DFT results

According to DFT-HSE06, MgGeAs2 [I-42d] has a calculated band gap Eg of 1.51 eV. According to DFT-HSE06, cubic pyrochlore Ca₂Os₂O₇ has a calculated band gap Eg of 1.70 eV. In experiments on Ca2Os2O7 (weberite, orthorhombic, Imma), the band gap is 0.24 eV (20 K, optical reflectance).